Calculated properties

Q: What does DFT (LDA) give for ScGaO3 in R3m (remark: doubtful: it includes the strain energy of another functional's geometry)?
A: The ΔEf is -2.80 eV/atom.

Task: estimate the N12 result for GaNi6Ca2C in R-3m (remark: doubtful: it includes the strain energy of another functional's geometry).
Answer: ΔEf -0.24 eV/atom

Task: estimate the AM05 result for Be4KAs3 in P4/mmm.
Answer: ΔEf -0.22 eV/atom

Q: What does DFT-HSE06 give for Sb3S4 in R-3m (remark: doubtful: it includes the strain energy of another functional's geometry)?
A: The ΔEf is -0.03 eV/atom.

Task: estimate the DFT (LDA) result for TiW3Zr2C6 in P4mm (remark: doubtful: it includes the strain energy of another functional's geometry).
Answer: ΔEf -0.40 eV/atom

Q: What does r2SCAN+D3(BJ) give for Sc5PTe4 in Immm?
A: The ΔEf is -1.42 eV/atom.

Task: estimate the TM result for Pd2Co2GeSi in P4mm.
Answer: ΔEf -0.16 eV/atom

Task: estimate the RPA@r2SCAN result for TiPb2O4 in I4/mmm.
Answer: ΔEf -2.05 eV/atom

Task: estimate the DFT-HSE06 result for La2LuAg in I4/mmm (remark: doubtful: it includes the strain energy of another functional's geometry).
Answer: ΔEf -0.10 eV/atom

Task: estimate the DFT-PBEsol result for CaSF6 in C2/m.
Answer: ΔEf -2.36 eV/atom

Task: estimate the DFT-HSE06 result for Au2NaK3Sb2 in Pm (remark: doubtful: it includes the strain energy of another functional's geometry).
Answer: ΔEf -0.53 eV/atom

Q: What does SCAN give for Al2ZnW in I-4m2 (remark: doubtful: it includes the strain energy of another functional's geometry)?
A: The ΔEf is -0.14 eV/atom.

Task: estimate the PBEsol+D3(BJ) result for Na3PSe4 in Pmn21 (remark: doubtful: it includes the strain energy of another functional's geometry).
Answer: ΔEf -0.64 eV/atom

Q: What does WC give for CsCl-type iron monoaluminide (remark: doubtful: it includes the strain energy of another functional's geometry)?
A: The ΔEf is -0.30 eV/atom.
Experiment gives it a formation enthalpy of -50 kJ/mol (thermochemical measurement).

Task: estimate the PET-OMAD-S (machine-learned potential) result for SnIn2Se in Pmn2_1.
Answer: ΔEf -0.16 eV/atom

Task: estimate the SG4 result for In5BAlP7 in R3m (remark: doubtful: it includes the strain energy of another functional's geometry).
Answer: ΔEf -0.04 eV/atom